Simulation summary

compound & space group & case & functional & result & experiment \\
\hline
3C-SiC & F-43m & temperature: 300, grain: 20 & DFT-r2SCAN & κ$_{ph}$ ∥ c (300 K, BTE, r2SCAN) 491.78 W m-1 K-1 & thermal conductivity = 340 W/(m K) (290 K, handbook value) \\
Co$_{3}$Ir & P6$_{3}$/mmc, no. 194 & - & OFR2 & density 13.48 g cm⁻³; N(E$_{F}$) 1.16 per eV per atom & - \\